DFT results

We ran LDA on trigonal WAlCN in P3m1 and found that its theoretical band gap Eg is 0.00 eV.
When trigonal MoZrSe3Te in P3m1 is calculated with r2SCAN+rVV10, the theoretical band gap Eg is 0.00 eV.
When hexagonal YLaBr3Cl3 in P-6 ((0001) biaxial strain, ε∥ = +2.25%, ε⊥ = 0) is calculated with GGA-PBE, the theoretical band gap Eg is 3.33 eV.
When halite (NaCl) is calculated with HSE06@PBE, the theoretical band gap Eg is 6.49 eV. Experimentally, it has a band gap of 8.5 eV (rock-salt, approximate).
We ran HSE06@PBE on CsKSiF6 in F-43m (-0.75% uniaxial strain along [110]) and found that its theoretical band gap Eg is 9.42 eV.
When orthorhombic Zn3CdO4 in Amm2 (at the lattice parameters of MgZn3O4) is calculated with HSE06@PBE, the theoretical band gap Eg is 1.98 eV. Experimentally, Zn3CdO4 (alloy, P63mc) has a band gap of 2.46 eV (film, near-band-edge luminescence).
When monoclinic WGeSi in Cm is calculated with MS2, the theoretical band gap Eg is 0.00 eV.
We ran GGA-PBE on tetragonal NiPtGe in I-4m2 (-2.25% equibiaxial strain in (001)) and found that its theoretical band gap Eg is 0.00 eV.